Calculated properties

compound; symmetry; system; method; volume [Å³/atom]; experiment
beta-gallia; -; +3% isotropic strain within the (100) plane; PET-OMat-S (machine-learned potential); 11.3; unstrained Ga2O3 (C2/m): volume 10.44 Å³/atom (273 K, diffraction)
Ni3Pt3Fe2; P4mm, #99; +1.5% isotropic strain within the (001) plane; EAM (force field); 12.2; -
HgKCl3; Pm-3m, #221; 1 GPa; RPBE; 31.0; -
TiZrBa2O6; P4mm, #99; -; MACE-MPA-0+D3(BJ) (machine-learned potential); 14.1; -
BiGaAg6; Pmm2, #25; -1.5% isotropic strain within the (001) plane; PBE; 19.6; -
BaZnAsF; P4/nmm; -; SevenNet-l3i5+D3(BJ) (machine-learned potential); 21.4; -
Si2GeO6; C222, #21; +2% isotropic strain within the (100) plane; SevenNet-0 (machine-learned potential); 15.2; -
PtS2; P-3m1; -0.8% uniaxial strain along [1-100]; PBE+D3(BJ); 17.2; unstrained PtS2 (P-3m1): volume 18.26 Å³/atom (diffraction)
GaInPAs; Cm, #8; -1.5% isotropic strain within the (001) plane; PBE; 24.5; -
AlGaIn2O4; P-3m1, #164; -; SevenNet-l3i5 (machine-learned potential); 12.8; -
ordered HgBr0.5I0.5; I4mm, #107; -; SevenNet-0 (machine-learned potential); 38.3; -
TiV3S4Se4; P-6m2, #187; -; PBE+D3(BJ); 18.3; -
NbWTaP3; Cm, #8; -; PBEsol; 15.1; -
ordered Sn0.5Ge0.5; R-3m, #166; +3% isotropic strain within the (0001) plane; revTPSS; 30.4; -
lonsdaleite (C); P63/mmc; -; PBEsol; 5.6; volume 5.66 Å³/atom (diffraction)
titania(B); C2/m, #12; -; GFN1-xTB (tight binding); 10.6; TiO2 (P42/mnm): volume 10.38 Å³/atom (diffraction)
BaSrPbSnO6; P3m1; -; MACE-MPA-0 (machine-learned potential); 19.4; -
KCsNO8I; I-4m2, #119; uniaxial strain ε = +2.4% along [110]; PBE; 19.7; -
gallium(III) phosphide (GaP); -; -; PBE; 20.9; volume 20.24 Å³/atom (diffraction)
MoSSe; P-3m1; -; rev-vdW-DF2; 19.6; -
Co3Ti3Si2Ge; P-6, #174; -1% isotropic strain within the (0001) plane; CHGNet 0.3.0 (machine-learned potential); 13.3; -
Ca2ScTaO6; P4/mmm; -; SevenNet-0 (machine-learned potential); 13.2; -
ScB5N6; P-6m2, #187; -; PBE+D3(BJ); 10.2; -
HfWO4; Pc; +1% biaxial strain in the (001) plane; MACE-MPA-0 (machine-learned potential); 11.8; -
tantalum mononitride (TaN); I41md, #109; -1.5% isotropic strain within the (110) plane; PBE; 10.7; unstrained TaN (P6/mmm): volume 11.28 Å³/atom (diffraction)
Al2Mg; Fd-3m, #227; +1.5% isotropic strain within the (001) plane; PBE; 19.2; -
Sr4PdPb; Pmn21; -; PET-MAD-S 1.6 (machine-learned potential); 35.9; -
LaNi2; P6/mmm; -; PBEsol; 18.5; LaNi2 (Fd-3m): volume 15.86 Å³/atom (diffraction)
WGe2; I4/mmm; +1% biaxial strain in the (100) plane; PBEsol; 15.1; -
LuYO3; I4/mcm, #140; -; vdW-DF-cx; 13.7; -
sphalerite (zinc(II) sulfide); -; -; r2SCAN+D3(BJ); 19.2; volume 19.78 Å³/atom (diffraction)
Fe3NiN; Pm-3m; -; RPBE; 11.1; -